Calculated properties

Task: estimate the DFT-HSE06 result for BiNaCsF6 (P-31c, trigonal).
Answer: calculated E_gap 1.54 eV

Task: estimate the DFT-HSE06 result for BaCuF6 (R-3m).
Answer: calculated E_gap 1.11 eV

Q: What does G0W0@PBE give for KAg2SbS4 (I-42m) (on the r2SCAN+rVV10 structure)?
A: The calculated E_gap is 1.36 eV.

Q: What does G0W0@r2SCAN give for BiVO2(SeO3)2 (P21/c) (on the r2SCAN structure)?
A: The calculated E_gap is 4.01 eV.

Task: estimate the DFT-HSE06 result for KHgCdF6 (P312).
Answer: calculated E_gap 0.71 eV

Q: What does G0W0@r2SCAN give for layered perovskite TiSr2O4 (geometry optimized with r2SCAN)?
A: The calculated E_gap is 3.79 eV.
Experimentally, it has a band gap of 3.33 eV (Ruddlesden-Popper n=1 layered perovskite, tetragonal, powder, UV-Vis diffuse reflectance).

Task: estimate the DFT-HSE06 result for K3PaPu2S6 (C2/m).
Answer: calculated E_gap 0.44 eV

Task: estimate the GW (G0W0@r2SCAN) result for AgCuInGaTe4 (I-4).
Answer: calculated E_gap 1.14 eV

Q: What does DFT-HSE06 give for VU3Tl3S8 (R-3m, rhombohedral)?
A: The calculated E_gap is 0.56 eV.

Task: estimate the DFT-HSE06 result for In4MgCuS8 (R3m, rhombohedral).
Answer: calculated E_gap 0.26 eV

Q: What does GW (G0W0@r2SCAN) give for SrMg2FeH8 (P-3m1)?
A: The calculated E_gap is 3.44 eV.

Q: What does DFT-HSE06 give for Ba6P3Cl2 (C2/m, monoclinic)?
A: The calculated E_gap is 0.84 eV.

Task: estimate the DFT-HSE06 result for Hg2CuCs3Cl9 (P-3m1, trigonal).
Answer: calculated E_gap 1.10 eV

Q: What does DFT-HSE06 give for ZnK6F12 (R-3, rhombohedral)?
A: The calculated E_gap is 1.09 eV.

Task: estimate the G0W0@PBE result for TiCu3LiS4 (P-43m, cubic) (geometry optimized with r2SCAN).
Answer: calculated E_gap 2.79 eV
As measured, it has a band gap of 2.23 eV (powder, diffuse reflectance).

Q: What does r2SCAN+rVV10 give for Au3Cs8Br4 (C2/m, monoclinic)?
A: The calculated E_gap is 0.26 eV.

Task: estimate the DFT-HSE06 result for ordered LiVSe0.5S1.5 (P3m1, trigonal).
Answer: calculated E_gap 1.07 eV

Task: estimate the DFT-HSE06 result for CuAgF3 (Imma, orthorhombic).
Answer: calculated E_gap 2.93 eV

Task: estimate the G0W0@HSE06 result for BaV2O5(SeO3) (Pnma) (on the r2SCAN structure).
Answer: calculated E_gap 3.84 eV
As measured, it has a band gap of 2.13 eV (powder, UV-vis diffuse reflectance).

Q: What does G0W0@r2SCAN give for monoclinic Cu2GeS3 (geometry optimized with r2SCAN)?
A: The calculated E_gap is 1.02 eV.
In the lab, Cu2GeS3 (Cc) shows a band gap of 1.59 eV (exciton photoluminescence).

Task: estimate the GW (G0W0@r2SCAN) result for CuC3NH4I (P-1).
Answer: calculated E_gap 2.68 eV

Task: estimate the GW (G0W0@r2SCAN) result for delafossite AlCuO2 (R-3m, rhombohedral).
Answer: calculated E_gap 3.42 eV

Task: estimate the GW (G0W0@HSE06) result for SnCdCu2Te2S2 (Fmm2, orthorhombic).
Answer: calculated E_gap 0.82 eV

Task: estimate the G0W0@HSE06 result for VNdO4 (I4_1/amd, tetragonal) (geometry optimized with r2SCAN) (remark: 4f levels left out).
Answer: calculated E_gap 5.29 eV
Measurements on it find a band gap of 3.72 eV (zircon, single crystal, optical absorption).